First-principles data

[r2SCAN] cubic Laves phase SrPd2 in Fd-3m: atomic volume = 20.2 Å³ per atom [experiment: volume 19.97 Å³/atom (diffraction)]